Simulation summary

Au₃PdCu₄Sn₄ (space group Amm2) ([100] axis strained uniaxially by -2.25%) was studied in GGA-PBEsol, where its maximum first-shell bond length around tin equals 2.922 angstrom and its mean transverse strain ε_trans equals 0.659 %.

Within PET-OMAD-S (machine-learned potential), PbCdSSe (space group R3m) (remark: without LO-TO splitting) is found to have a highest optical phonon frequency at Γ of 238 cm-1.

Ba₂SrSn₃O₉ (space group P3̄m1) was studied in rigid-ion Morse (force field) (remark: without LO-TO splitting), where its highest optical phonon frequency at Γ equals 808 cm-1.

A free-standing 2D crystal of ordered W₀.₅Mo₀.₅S₂ (-1.5% equibiaxial in-plane strain) was studied in HSEsol, where its calculated bandgap equals 2.44 eV.

Within RPBE, body-centered cubic aluminum is found to have a density of states at the Fermi energy of 0.410 states/eV per atom and a mean Fermi speed of 16.52 10⁵ m/s.

Within r²SCAN, Li₂CuSb (space group F4̄3m) is found to have a calculated direct gap Eg,dir of 1.566 eV.

Within PBE+D3(BJ), WSTe (space group R3m) (at 2 GPa) is found to have a me* of 0.40 m₀.

ordered Cs₀.₅Rb₀.₅GeCl₃ (space group Pm) was studied in GGA-PBEsol, where its me* equals 1.17 m₀.

Within GGA-PBE, NbHf₃O₈ (space group P2/m) ([010] axis strained uniaxially by +2%) is found to have a mean atomic volume of 12.6 Å³ per atom.

Within GFN1-xTB (tight binding), gamma-CuBr (space group F-43m) (started as zinc blende) is found to have a mean atomic volume of 24.5 Å³ per atom. As measured, CuBr (F-43m) has a volume of 23.09 Å³/atom (diffraction).

Within BLYP, HfTi₂VSi₄ (space group Pmmm) is found to have a mean density of states in a window of roughly ±0.2 eV centred on EF of 0.611 states/eV per atom.

Within LAK, HgZn₂Sn₃P₆ (space group P4̄m2) (ε_biax = +2% in the (110) plane) is found to have a calculated direct gap Eg,dir of 0.502 eV.

Within LDA, cubic mercuric fluoride (external pressure of 2.5 GPa) is found to have a me* of 0.27 m₀.

Within LDA, Co₃Ni₂Si₁₀ (space group R3̄m) (ε_biax = -1.5% in the (112̄0) plane) is found to have a mean density of states in a window of roughly ±0.4 eV centred on EF of 0.203 states/eV per atom, an E(ε) − E(0) of 6.547 meV atom⁻¹ and an average in-plane normal stress (+ tensile, − compressive) of -5.731 GPa.

Within GGA-PBE, tantalum arsenide (TaAs) (space group I4₁md) (ε_biax = -0.5% in the (001) plane) is found to have an E(ε) − E(0) of 0.888 meV atom⁻¹ and an average in-plane normal stress (+ tensile, − compressive) of -1.592 GPa.

ruthenium (Ru) (space group Fm3̄m) was studied in MACE-MPA-0 (machine-learned potential), where its mean atomic volume equals 14.0 Å³ per atom. In the lab, Ru (P63/mmc) shows a volume of 13.57 Å³/atom (diffraction).

Within GGA-PBEsol, ordered Ca₀.₅Sr₀.₅ZrO₃ (space group P4/mmm) (external pressure of 10 GPa) is found to have a volume change of -5.243 %.

Within GGA-PBE, ordered Sn₀.₂₅Si₀.₂₅Ge₀.₅ (space group P4̄m2) ([001] axis strained uniaxially by +1.2%) is found to have a cell parameter a of 4.155 angstrom, a c lattice constant of 11.98 angstrom, a mass density of 4.688 g/cm3, a ⟨dNN⟩ of 2.539 angstrom, a shortest Sn nearest-neighbour distance of 2.641 angstrom and a maximum first-shell bond length around tin of 2.652 angstrom.

Within GGA-PBEsol, ordered W₀.₈Mo₀.₂ (space group R3̄m) is found to have a mean atomic volume of 15.7 Å³ per atom.

ordered Ti₀.₅Hf₀.₅Si₂ (space group F222) was studied in WC, where its mean density of states in a window of roughly ±0.2 eV centred on EF equals 0.339 states/eV per atom.

Within SCAN, ordered In₀.₇₅Al₀.₂₅As (space group Cm) (under +0.75% shear between [001] and [010]) is found to have a calculated direct gap Eg,dir of 0.635 eV.

Within LDA, delta-hafnium nitride is found to have a bulk modulus B of 307 GPa. In the lab, it shows a bulk modulus of 306 GPa (rock salt, from single-crystal elastic constants).

NiCu2Zn (space group P4/mmm) (+1.5% uniaxial strain along [001]) was studied in GGA-PBEsol, where its mean density of states in a window of roughly ±0.2 eV centred on EF equals 0.285 states/eV per atom, its E(ε) − E(0) equals 0.994 meV atom⁻¹ and its uniaxial stress σ (positive in tension) equals 1.936 GPa.

Within GW (G0W0@PBE), ordered In₀.₇₅Ga₀.₂₅Sb₀.₂₅P₀.₇₅ (space group R3m) is found to have a calculated direct gap Eg,dir of 0.555 eV.